Within SCAN, wurtzite AlN (P63mc) is found to have a theoretical min. direct gap of 4.936 eV. In experiments on AlN (P63mc), the band gap is 6.2 eV (2H, 300 K).

Ba2HfNbO6 (P4/mmm) was studied in DFT-PBE, where its density of states within about 0.2 eV of the Fermi energy equals 0.223 states/eV per atom.

tetragonal WCoSr2O6 was studied in DFT (LDA), where its cell volume per atom equals 11.7 A^3/atom. In experiments on WCoSr2O6 (P21/c), the volume is 12.39 Å³/atom (diffraction).

Within PET-OMAD-S (machine-learned potential), ordered In0.25Ga0.75P (R3m) ((0001)-plane biaxial strain: +1.5%) is found to have a cell volume per atom of 21.9 A^3/atom.

Within DFT-PBEsol, MgAgAuSn (F-43m) is found to have a mass density of 9.800 g/cc, a nearest-neighbor distance averaged over all atoms of 2.910 Å, a unit-cell edge length a of 6.721 Å and an average Au-site bond length (8 nearest neighbors) of 2.910 Å.

Sn2GeSeTe2 (P-3m1) was studied in PET-OMAD-S (machine-learned potential), where its cell volume per atom equals 27.6 A^3/atom.

Within LDA+SOC, IrFe7 (P-6m2) (at 4 gigapascals) is found to have a cell volume per atom of 10.0 A^3/atom.

Ta2W2Si3Ge (Pmm2) was studied in DFT (LDA), where its density of states within about 0.2 eV of the Fermi energy equals 0.532 states/eV per atom.